formula & symmetry & case & theory & remark & result & measured \\
\hline
SnPtS4 & P-3m1 & - & PET-MAD-S 1.6 (machine-learned potential) & doubtful: it includes the strain energy of another functional's geometry & E$_{f}$ -0.49 eV/atom & - \\
Ga4N3Sb & P3m1 & - & PBEsol & - & E$_{f}$ -0.34 eV/atom & - \\
BN & Fmm2 & - & GFN1-xTB (tight binding) & - & volume per atom 9.3 Å^3/atom & BN (F-43m): volume = 5.91 Å³/atom (diffraction) \\
monoclinic AuCu$_{3}$Sn$_{4}$ intermetallic & P2/m & ε$_{biax}$ = +0.5% in the (001) plane & PBEsol & doubtful & strain-induced change in total energy 0.257 meV per atom & - \\
trigonal Ga$_{3}$AlN$_{3}$Sb & P3m1 & ε$_{biax}$ = +3% in the (0001) plane & rev-vdW-DF2 & - & density of states within about 0.2 eV of the Fermi energy 0.126 states/eV per atom; strain-induced change in total energy 23.28 meV per atom; mean in-plane normal stress in the tension-positive convention 7.752 GPa & - \\
tetragonal MnPdPtCo intermetallic & P4mm & - & MACE-MPA-0 (machine-learned potential) & doubtful: it relaxed to a cell whose proportions differ from the given one's by over 8% & modulus of rigidity (Hill average) 60.20 GPa; Hill-averaged Young's modulus 159.7 GPa; elastic tensor component C$_{11}$ 262.0 GPa; elastic tensor component C$_{12}$ 74.64 GPa; elastic tensor component C$_{13}$ 135.9 GPa; elastic tensor component C$_{33}$ 171.0 GPa & - \\
trigonal ordered Sn$_{0.875}$Si$_{0.125}$ & P3m1 & - & GFN1-xTB (tight binding) & - & elastic tensor component C$_{44}$ 13.92 GPa; ν$_{H}$ 0.360; Vickers hardness (empirical model) 2.677 GPa; polycrystalline longitudinal elastic wave velocity v$_{l}$ 3.847 km/s; transverse elastic wave velocity in the polycrystal 1.798 km/s; Debye characteristic temperature from elastic data 188.8 K & - \\
tetragonal Fe$_{2}$Co$_{3}$Ni$_{3}$ intermetallic & P4mm & - & LAK & - & density of states within about 0.2 eV of the Fermi energy 0.531 states/eV per atom; spin polarization near the Fermi level -56.10 %; largest single-site spin moment (m$_{max}$) 3.057 μB & - \\
Li2CaTa2O7 & I4/mmm & - & HSE06@PBE & - & calculated direct gap E$_{g}$,dir 4.510 eV & - \\
trigonal Bi$_{2}$S$_{2}$Se & P$\bar{3}$m1 & - & HSE06 & - & calculated direct gap E$_{g}$,dir 1.362 eV & - \\
rhombohedral MgGeO$_{3}$ & R$\bar{3}$ & in the MgTiO$_{3}$ lattice & PBE+rVV10L & - & calculated direct gap E$_{g}$,dir 3.273 eV & unstrained MgGeO3 (Pbca): optical gap = 5.68 eV (polycrystal, 295 K, diffuse reflectance) \\
monoclinic lanthanum yttrium lutetium oxide (LaY$_{2}$LuO$_{6}$) & Cm & - & MACE-MPA-0+D3(BJ) (machine-learned potential) & - & volume per atom 14.3 Å^3/atom & - \\
monoclinic SnGe$_{3}$HfSiN$_{8}$ & Pm & - & LDA & doubtful: the differences between the cells may be largely numerical noise or rounding & harmonic average of the effective mass of holes over crystal directions 1.571 m_e & - \\
tetragonal niobium nitride (NbN) & I4$_{1}$md & - & LDA & - & calculated E$_{g}$ 0.20 eV & NbN (phase not stated): band gap = 0 eV (a metal, no gap) \\
monoclinic Cs$_{2}$SnPbCl$_{3}$Br$_{3}$ & Pm & - & PBE & - & cell length a 7.979 Å; length of lattice vector b 6.039 Å; c lattice constant 7.992 Å; theoretical density 4.045 g/cm3; average nearest-neighbor distance 3.034 Å; β angle of the conventional unit cell 91.57 degrees & - \\
cubic Li$_{2}$S & - & ε$_{biax}$ = +1% in the (001) plane & PBEsol & - & strain-induced change in total energy 0.902 meV per atom; mean in-plane normal stress in the tension-positive convention 0.945 GPa & - \\
Ba3ZrTi2O9 & P4/mmm & +1.5% shear strain between [110] and [001] & optB88-vdW & - & harmonic average of the effective mass of holes over crystal directions 1.264 m_e & - \\
cubic lead tantalum oxide (PbTaO$_{3}$) & Pm$\bar{3}$m & - & PBE & - & theoretical density 10.63 g/cm3; average nearest-neighbor distance 2.211 Å; cell length a 4.084 Å; average distance from the Pb site to its 12 nearest neighbors 2.888 Å & - \\
rhombohedral ordered AlP$_{0.25}$As$_{0.5}$Sb$_{0.25}$ & R3m & - & LDA & - & volume per atom 23.1 Å^3/atom & - \\
ScPbPBr2 & P-6m2 & at 4.5 GPa & rVV10 & - & volume per atom 30.9 Å^3/atom & - \\
rhombohedral Sb & - & +0.5% uniaxial strain parallel to [11$\bar{2}$0] & PET-MAD-S 1.6 (machine-learned potential) & - & volume per atom 31.7 Å^3/atom & unstrained Sb (R-3m): volume = 30.14 Å³/atom (diffraction) \\
trigonal Ta$_{2}$NbMoCo$_{8}$ intermetallic & P3m1 & under biaxial strain of +2.4% in the (0001) plane, other dimensions fixed & PBE & - & average nearest-neighbor distance 2.508 Å; smallest first-neighbour distance of niobium 2.786 Å; distance from Nb to its farthest first-shell neighbor 3.012 Å & - \\
MnBi & P63/mmc & -1.5% biaxial strain in the (11-20) plane & AM05 & - & volume per atom 21.4 Å^3/atom & - \\
KLuS2 & R-3m & - & PBEsol & - & m$_{e}$* 0.49 m_e & - \\
tetragonal Ga$_{2}$S$_{2}$Te & I4$_{1}$md & - & PBE0@PBE & - & calculated E$_{g}$ 3.59 eV & - \\
tetragonal In$_{2}$S$_{3}$ & - & - & LDA & - & volume per atom 23.1 Å^3/atom & volume = 23.49 Å³/atom (293 K, diffraction) \\
monoclinic ordered Ge$_{0.1}$Si$_{0.9}$ & Cm & - & r2SCAN & - & m$_{e}$* 0.26 m_e & - \\
monoclinic ordered Hf$_{0.5}$Zr$_{0.5}$N & C2/m & - & PBEsol & - & density of states within about 0.2 eV of the Fermi energy 0.315 states/eV per atom & - \\
monoclinic ordered In$_{0.6}$Al$_{0.4}$As & Cm & - & MACE-MPA-0+D3(BJ) (machine-learned potential) & - & modulus of rigidity (Hill average) 24.73 GPa; Hill-averaged Young's modulus 65.97 GPa & - \\
monoclinic ordered Si$_{2.5}$Ge$_{0.5}$N$_{4}$ & Cc & -0.8% uniaxial strain parallel to [100] & r2SCAN & - & cell length a 7.743 Å; length of lattice vector b 13.59 Å; c lattice constant 5.684 Å; theoretical density 3.609 g/cm3; average nearest-neighbor distance 1.733 Å; smallest first-neighbour distance of nitrogen 1.716 Å & - \\
Mg2GeZnO4 & Amm2 & - & PBEsol & - & m$_{e}$* 0.77 m_e & - \\
MgCo2O4 & Pmmn & - & r2SCAN & - & theoretical density 5.162 g/cm3; average nearest-neighbor distance 1.909 Å; cell length a 5.551 Å; length of lattice vector b 9.930 Å; c lattice constant 4.813 Å; average distance from the Mg site to its 6 nearest neighbors 2.140 Å & - \\